Simulation summary

Q: What does HSE06 give for AlN in F-43m?
A: The average volume per atom is 10.4 Å^3/atom.
As measured, AlN (P63mc) has a volume of 10.43 Å³/atom (diffraction).

Task: estimate the r²SCANh result for TiBe8Ge7P16 in P-4.
Answer: average volume per atom 17.5 Å^3/atom